PBE+U predicts that TmGd2Pd4Ge4 (space group Immm) has a lattice constant a of 4.230 Å, a lattice constant b of 7.081 Å and a lattice constant c of 14.08 Å. DFT (PBE) predicts that PbGe7 (space group P3m1, No. 156) (+2.4% [1-100] uniaxial strain) has a lattice constant a of 4.236 Å, a lattice constant c of 13.83 Å, a density of 5.613 g/cm³, a mean distance to the nearest neighbour of 2.539 Å, a shortest distance from Pb to its first shell of neighbours of 2.691 Å and a longest distance from Pb to its first shell of neighbours of 2.766 Å. DFT (PBEsol) predicts that IrSn2 (space group Fm-3m, No. 225) (external pressure of 1 GPa) has a lattice constant a of 6.322 Å, a density of 11.30 g/cm³, a mean distance to the nearest neighbour of 2.737 Å, a shortest distance from Ir to its first shell of neighbours of 2.737 Å, a longest distance from Ir to its first shell of neighbours of 2.737 Å and a change in volume of -0.746 %. Measurements on IrSn2 (fluorite type, Fm-3m) at ambient pressure find a = 6.338 Å. DFT (PBEsol) gives K2AgGaCl6 (space group Fm-3m, No. 225) ((111) biaxial strain, ε = -1%) a lattice constant a of 9.958 Å, a density of 3.152 g/cm³, a mean distance to the nearest neighbour of 2.621 Å, a shortest distance from Cl to its first shell of neighbours of 2.373 Å, a longest distance from Cl to its first shell of neighbours of 2.606 Å and a strain normal to the (111) plane of 1.330 %. DFT (PBEsol) predicts that InGaN2 (space group P3m1, No. 156) has a lattice constant a of 3.354 Å, a lattice constant c of 5.500 Å, a density of 6.587 g/cm³, a mean distance to the nearest neighbour of 1.993 Å, a shortest distance from N to its first shell of neighbours of 1.923 Å and a longest distance from N to its first shell of neighbours of 2.171 Å. DFT (PBE) gives LaCo2GeSi (space group P4/nmm, No. 129) a lattice constant a of 4.153 Å and a lattice constant c of 9.545 Å. r2SCAN meta-GGA predicts that RhCuAl (space group P3m1) (at 9 GPa) has a lattice constant a of 2.718 Å, a lattice constant c of 5.972 Å, a density of 8.408 g/cm³ and a mean distance to the nearest neighbour of 2.490 Å. DFT (PBEsol) gives CoPd3Ni2 (space group Amm2, No. 38) a lattice constant a of 4.297 Å, a lattice constant b of 2.644 Å, a lattice constant c of 13.45 Å, a density of 10.77 g/cm³, a mean distance to the nearest neighbour of 2.541 Å and a shortest distance from Pd to its first shell of neighbours of 2.526 Å. DFT (PBE) predicts that In2PSb (space group P3m1) (+0.5% uniaxial strain along [0001]) has a lattice constant a of 4.436 Å, a lattice constant c of 7.365 Å, a density of 5.060 g/cm³, a mean distance to the nearest neighbour of 2.665 Å, a shortest distance from Sb to its first shell of neighbours of 2.797 Å and a longest distance from Sb to its first shell of neighbours of 2.880 Å. r2SCAN meta-GGA predicts that Ag3Cu3AlSn (space group Pm, No. 6) ((001) biaxial strain, ε = +3.6%) has a lattice constant a of 4.973 Å, a lattice constant b of 4.571 Å, a lattice constant c of 5.632 Å, a density of 8.561 g/cm³, a mean distance to the nearest neighbour of 2.676 Å and a shortest distance from Ag to its first shell of neighbours of 2.695 Å. DFT (PBE) predicts that löllingite-type ruthenium diarsenide has a lattice constant a of 5.493 Å, a lattice constant b of 6.248 Å, a lattice constant c of 3.013 Å, a density of 8.059 g/cm³ and a mean distance to the nearest neighbour of 2.468 Å. Experimentally, it has a = 5.41, b = 6.17 Å (on the paper's own axes) and a density of 8.25 g/cm³ (anduoite (marcasite type)). r2SCAN meta-GGA gives ThAu2 (space group P6/mmm, No. 191) (external pressure of 1.5 GPa) a lattice constant a of 4.765 Å, a lattice constant c of 3.422 Å, a density of 15.45 g/cm³, a mean distance to the nearest neighbour of 2.914 Å, a shortest distance from Au to its first shell of neighbours of 2.751 Å and a longest distance from Au to its first shell of neighbours of 2.751 Å. In the lab, ThAu2 (P6/mmm) at ambient pressure shows a = 4.747, c = 3.421 Å (diffraction).